At the AM05 level, rocksalt InP in Fm-3m (-1% equibiaxial strain in (001)) shows a calculated VBM–CBM gap of 0.0 eV. Experiment gives unstrained InP (phase not stated) a band gap of 1.4 eV (at 0 or 4 K). According to PBEsol+DMFT, Nb4Al3 in I4/mmm has a calculated VBM–CBM gap of 0.0 eV. According to rVV10, Re2SSeTe2 in P3m1 has a calculated VBM–CBM gap of 0.0 eV. According to HSE03, Hf₃Ge₂ in P4/mbm (under an applied pressure of 2.5 GPa) has a calculated VBM–CBM gap of 0.0 eV. Measurements on Hf3Ge2 (P4/mbm) at ambient pressure find a band gap of 0 eV (metallic, no gap). According to HSE06, CdSnBr6 in R-3 has a calculated VBM–CBM gap of 2.0 eV. According to HSEsol, MoNi₃ in R-3m (in the unit cell of MoPd₃) has a calculated VBM–CBM gap of 0.0 eV. At the PBEsol level, Ti₃Ni₃Ge₂Si in Imm2 shows a calculated VBM–CBM gap of 0.7 eV. At the PBEsol level, ZrNbFe₂P₂ in Pmn2₁ (+3% shear, axes [001] and [010]) shows a calculated VBM–CBM gap of 0.0 eV. At the HSE06 level, RuPt₄NiSi₄ in Amm2 (under uniaxial strain of +1% in the [100] direction) shows a calculated VBM–CBM gap of 0.0 eV. According to optB88-vdW, RuNi₃Si₂ in P-6m2 has a calculated VBM–CBM gap of 0.0 eV. According to AM05, 2H-CuAlO2 in P63/mmc (+0.5% biaxial strain in the (10-10) plane) has a calculated VBM–CBM gap of 1.9 eV. According to LDA, PbSnS3 in Cmcm has a calculated VBM–CBM gap of 0.6 eV. Measurements on PbSnS3 (orthorhombic, Pnma) find a band gap of 1.05 eV. According to r2SCAN+rVV10, Nb2SSeTe2 in P3m1 (P3m1 order with 10% unlike pairs) has a calculated VBM–CBM gap of 0.0 eV. According to PBEsol, Fe₂Pt in C2/m (under an applied pressure of 6 GPa) has a calculated VBM–CBM gap of 0.0 eV. At the HSE06@PBE level, Mg₆SSe₄Te in P3m1 shows a calculated VBM–CBM gap of 2.4 eV. At the LAK level, Ge2Bi2S5 in P-3m1 (P-3m1 order with 29% unlike pairs) shows a calculated VBM–CBM gap of 1.0 eV.